First-principles data

## Hf6ZrTi2 (P6/mmm, No. 191)
r²SCAN results
closest Hf–Hf contact distance: 2.84 Å
closest Ti–Ti contact distance: 2.84 Å
shortest Hf–Zr distance: 3.08 Å

## MnRhP (P-62m)
r²SCAN results
shear modulus of elasticity: 77.4 GPa
Young modulus: 202 GPa
Poisson ratio: 0.30
calculated density: 7.78 g cm⁻³
bulk modulus (K): 169 GPa
universal elastic anisotropy (AU): 0.02
observed: bulk modulus 213.5 GPa (high-pressure X-ray diffraction)

## Hf2TiAuN (P4/mmm, No. 123)
r²SCAN results
reflectivity (450 nm): 51 %
reflectivity (550 nm): 50 %
reflectivity (633 nm): 52 %
reflectivity (650 nm): 53 %

## NiPtS4 (P2/m, No. 10)
r2SCAN+rVV10 results
11 component of the elastic stiffness tensor in Voigt notation: 183 GPa
12 component of the elastic stiffness tensor in Voigt notation: 56.9 GPa
13 component of the elastic stiffness tensor in Voigt notation: 14.3 GPa
22 component of the elastic stiffness tensor in Voigt notation: 174 GPa
23 component of the elastic stiffness tensor in Voigt notation: 16.8 GPa
33 component of the elastic stiffness tensor in Voigt notation: 36.0 GPa

## Cs2PdH4 (P42/mnm)
r2SCAN+rVV10 results
11 component of the elastic stiffness tensor in Voigt notation: 24.2 GPa
12 component of the elastic stiffness tensor in Voigt notation: 10.7 GPa
13 component of the elastic stiffness tensor in Voigt notation: 9.8 GPa
33 component of the elastic stiffness tensor in Voigt notation: 17.6 GPa
44 component of the elastic stiffness tensor in Voigt notation: 3.8 GPa
66 component of the elastic stiffness tensor in Voigt notation: 5.6 GPa

## K6SnF12 (R-3, No. 148)
r²SCAN results
average K Bader charge: 0.90 e
average Sn Bader charge: 2.82 e
average F Bader charge: -0.69 e

## K2PuHfO6 (Fm-3m, No. 225)
r2SCAN shifted to the HSE06 gap results
absorption coefficient at 589 nm from direct transitions: 0.00 per μm
theoretical maximum power conversion efficiency of a 0.5 μm thick solar cell from direct absorption: 8.5 %

## Ba8As3NI4 (R-3m, No. 166)
r2SCAN+rVV10 results
n(Ba 5p) per atom summed over filled states: 6.0
band center ε_5p − E_VBM of occupied Ba states: -12.96 eV
n(As 4s) per atom summed over filled states: 1.8
band center ε_4s − E_VBM of occupied As states: -8.42 eV
n(As 4p) per atom summed over filled states: 4.9
band center ε_4p − E_VBM of occupied As states: -0.50 eV

## RbNi2F6 (Fd-3m, No. 227)
r2SCAN+U results
density of electronic states at εF: 0.16 per eV per atom

## PbMn3(PO4)3 (Imma, No. 74)
r2SCAN+U results
K/μ: 2.27
longitudinal acoustic velocity: 6.11 km/s
sound velocity vT (shear mode): 3.22 km/s
Debye velocity: 3.60 km/s
θD: 461 K
minimum phonon thermal conductivity: 1.3 W/m-K

## CaZnCo2F8 (Cmmm, No. 65)
r2SCAN+U results
Curie-Weiss temperature θCW: -10 K

## SbPSe3 (Pnma)
r2SCAN+rVV10 shifted to the HSE06 gap results
theoretical energy difference ΔE (absorption onset minus band gap): 0.34 eV
optical absorption edge at 10 μm⁻¹ (direct transitions only): 1.47 eV
absorption coefficient at 589 nm from direct transitions: 48 per μm
theoretical maximum power conversion efficiency of a 0.5 μm thick solar cell from direct absorption: 18.5 %